ordered InSe0.25S0.75 in #156 | PBE+D3(BJ) | lowest Γ-point phonon frequency excluding acoustic modes (imaginary reported as negative): 22.21 cm⁻¹
BN in #187, 1.5 GPa | rev-vdW-DF2 | calculated bandgap: 4.3 eV [observed: BN (P-6m2) at ambient pressure: optical gap 6.04 eV (deep-UV cryogenic micro-photoluminescence of the exciton)]
Tl2Te5 in I4/m | DFT (PBE) | calculated Eg^dir: 0.245 eV
SnGe3SSe3 in R3m | DFT (PBEsol) (remark: doubtful) | hole effective mass (harmonic mean over directions): 0.344 m_e
CuCr2S2Te2 in #8, -1.5% equibiaxial strain in (100) | MACE-MPA-0 (machine-learned potential) | average volume per atom: 21 Å3/atom
Zn6SSe3Te2 in P3m1, at 1.5 GPa | PW91 | me*: 0.10 m_e
Sr3Ni2O5 in #71, -1.2% equibiaxial strain in (100) | rigid-ion Morse (force field) (remark: doubtful: it relaxed to a cell whose proportions differ from the given one's by over 8%) | average volume per atom: 14 Å3/atom
HfCo2NiSi4 in Pm, on the lattice of HfCo2PdSi4 | DFT (PBE) | net spin moment: 0.0 μ_B/atom
NaBrF in #139 | DFT (r2SCAN) (remark: doubtful: it includes the strain energy of another functional's geometry) | formation enthalpy: -1.9 eV/atom
RuCo3Si8 in #12, 6 GPa | DFT (PBE) | average volume per atom: 13 Å3/atom
Sc2MnO3S in #187 | PET-OMat-S (machine-learned potential) (remark: doubtful: it relaxed to a cell whose proportions differ from the given one's by over 8%) | GH: 23.66 GPa | Young's modulus (Voigt–Reuss–Hill average): 60.86 GPa | stiffness matrix element C11: 193.6 GPa | stiffness matrix element C12: 95.72 GPa | stiffness matrix element C13: -11.42 GPa | stiffness matrix element C33: 45.73 GPa
TiNbRu4Al2 in #123, +2% equibiaxial strain in (001) | DFT (r2SCAN) | average volume per atom: 15 Å3/atom
Cu2WS4, sheet, +2% uniaxial strain in its plane, at right angles to a shortest lattice vector | PW91+U | me*: 1.24 m_e
CrWN2 in #166 | DFT (PBEsol) (remark: not the ground state) | net spin moment: 0.7 μ_B/atom
TiRh in Pm-3m, on the lattice of TiCo | DFT (PBE) | average nearest-neighbour interatomic distance: 2.571 Å | mean Rh-site bond distance (CN = 8): 2.571 Å
rock salt GeC in #225 | TPSS (remark: doubtful: it includes the strain energy of another functional's geometry) | relative energy vs. the R-3m polymorph: 622.3 meV/atom